Benchmark for Ag2VO3F (P21/c)

Volume. Calculations give 13 Å³/atom with r²SCAN. Experiment gives 13.13 Å³/atom (153 K, diffraction).